Computed values

We ran r2SCAN+rVV10 on RbKSn2I6 (R3) and found that its density is 4.16 g/cm³ and its cohesive energy is 2.69 eV/atom.

When NP-LaPtSn is calculated with r²SCAN, the shear modulus is 37 GPa and the Young's modulus is 99 GPa.

When KAcF4 (P-6) is calculated with r²SCAN, the calculated least direct gap is 7.69 eV.

When Lu2YPt2 (P3m1) is calculated with r²SCAN, the volume is 23.5 Å³ per atom.

We ran r²SCAN on BaInGe (P63/mmc) and found that its shear modulus is 27 GPa and its Young's modulus is 66 GPa.

When BaAgAs (P-6m2) is calculated with r²SCAN, the energy of formation is -0.92 eV per atom.

We ran r2SCANh on tetragonal CsPb2Br5 and found that its net moment is 0.00 μB per atom.

When samarium oxide fluoride (SmOF) (P6_3mc) is calculated with vdW-DF-cx (remark: 4f moments left out), the net moment is 0.00 μB per atom.

When Nb2AsTe2 (R-3m) is calculated with r2SCAN+rVV10, the volume is 24.2 Å³ per atom.

When BaTl (I4/mmm) is calculated with r²SCAN, the volume is 37.9 Å³ per atom.

We ran r2SCAN linear response on K4MnPd3F12 (P-1) (transition: Curie) and found that its mean-field Curie temperature by linear response is 788 K, its Curie-Weiss temperature by linear response is -445 K, its magnon bandwidth by linear response is 316 meV and its spin-wave stiffness by linear response is 1735 meV Å².

When CsTl4 (I4/mmm) is calculated with r²SCAN, the net moment is 0.00 μB per atom.

We ran GGA-PBE on double perovskite Cs2NaBiI6 and found that its density is 4.26 g/cm³, its energy above competing phases is 27 meV/atom and its cohesive energy is 2.37 eV/atom.

We ran r2SCAN+rVV10 on Tl2Co2Te2Cl (Cmmm) and found that its net moment is 0.00 μB per atom.

When SrThF6 (Cmmm) is calculated with r²SCAN, the net moment is 0.00 μB per atom.

We ran r²SCAN on TlCu3Se2 (C2/m) and found that its density is 7.78 g/cm³, its energy above competing phases is 20 meV/atom and its cohesive energy is 3.38 eV/atom.

Measurements on AlSeCl (monoclinic, P21/m) find a density of 2.43 g/cm³. We ran r2SCAN+rVV10 on AlSeCl (Pmn2_1) and found that its density is 3.03 g/cm³, its energy above competing phases is -1 meV/atom and its cohesive energy is 3.96 eV/atom.

When K2PtF6 (P-3m1) is measured, the volume is 14.81 Å³/atom (diffraction). We ran GGA-PBE on potassium hexafluoroplatinate (K2PtF6) (P-3m1) and found that its volume is 16.1 Å³ per atom.

We ran r2SCAN+rVV10 on TlLaTe4 (P4/nbm) and found that its mass that the first step takes up as O2 is 0.6 %.

When Sr2RhNbO6 (P21/c) is calculated with r²SCAN, the energy of formation is -2.68 eV per atom.

When La2NiMnO6 (P21/c) is measured, the band gap is 1.4 eV. When monoclinic lanthanum nickel manganese oxide is calculated with r2SCAN+U, the calculated band gap is 0.00 eV.

We ran r²SCAN on EuRhAs (P6_3/mmc) and found that its calculated band gap is 0.00 eV.

We ran r²SCAN on LaAuGe (P6_3mc) and found that its bulk modulus is 86 GPa.

When NaSiAsO5 (C2/c) is calculated with r²SCAN, the net moment is 0.00 μB per atom.